- tetragonal Ag2HgI4 (No. 121), (101) slab, slab thickness = 17.0 Å: HSE12s computed band gap 2.64 eV [experimental value: Ag2HgI4 (I-4): band gap 2.45 eV (nanostructure, diffuse reflectance)]
- monoclinic AlCu (No. 11), (010) slab, slab thickness = 8.0 Å: HSE06 hybrid DFT computed band gap 0.00 eV [experimental value: bulk AlCu (body-centered orthorhombic): band gap 0 eV (metallic, no gap)]